DFT results

compound; symmetry; system; functional; remark; result; experiment
Hf1 O5 Ti2; No. 8; (001) biaxial strain, ε = +1.2%; GFN1-xTB (tight binding); -; calculated band gap 0.00 eV; -
HfSSe; P21/m; -; LDA; -; calculated band gap 0.28 eV; -
indium gallium zinc oxide; No. 160; -; PET-OMat-S+D3(BJ) (machine-learned potential); -; volume per atom 12.0 Å3/atom; -
zirconium disulphide; -; isolated sheet, biaxial in-plane strain ε = +0.75%; r2SCAN; -; electron affinity (EA) 5.19 eV; -
Hf2Zr3C5; R-3m; +0.5% biaxial strain in the (10-10) plane; PET-OMat-S (machine-learned potential); -; volume per atom 12.9 Å3/atom; -
ordered Ga0.5Al0.5N; No. 156; (0001) biaxial strain, ε = +2%; PBE; -; volume per atom 11.6 Å3/atom; -
boron monoarsenide; No. 194; -; HSE06+D3(BJ); -; calculated band gap 0.00 eV; BAs (zincblende, F-43m): band gap 1.83 eV (single crystal, UV-Vis transmission)
Mo1 Si6 W2; No. 21; (010) biaxial strain, ε = +1%; PBEsol; -; "largest Mo–ligand distance in the first coordination shell 2.656 angstrom; ε_⊥ (normal to the (010) plane) -0.485 %"; -
wurtzite SiGe; P63mc; -; PBEsol; -; bulk modulus K 82 GPa; -
ordered Ga0.75Al0.25N; No. 6; (001) biaxial strain, ε = -0.75%; HSE06@PBE; -; calculated band gap 3.79 eV; Ga0.75Al0.25N (alloy): optical gap 4.2 eV (film, nanostructure, 10 K, approximate absorption edge, waveguide layer in GaN quantum dot heterostructure, photoluminescence excitation)
ordered Zr0.25Ti0.75Si; No. 36; (100) biaxial strain, ε = -1.5%; r2SCAN; -; volume per atom 15.2 Å3/atom; -
Al1 C4 Si1 Ta6; No. 187; -; PET-OMat-S (machine-learned potential); without LO-TO splitting; highest Γ-point phonon frequency 644 1/cm; -
C4 Hf1 Mo1 Ti2; No. 12; +2.4% uniaxial deformation along [010]; WC+SOC; -; density of states within about 0.2 eV of the Fermi energy 0.336 states/eV per atom; -
ordered Hf0.5Ti0.5Si2; No. 38; -; PBE; -; volume per atom 15.4 Å3/atom; -
ordered Sc0.8Ga0.2N; No. 12; -; PBE; without LO-TO splitting; highest Γ-point phonon frequency 604 1/cm; -
Ga1 In1 O6 Y2; No. 146; -; r2SCAN; -; "lattice constant a 5.515 angstrom; lattice parameter c 14.62 angstrom; volumetric mass density 5.930 g cm⁻³; mean nearest-neighbour (NN) spacing 2.080 angstrom"; -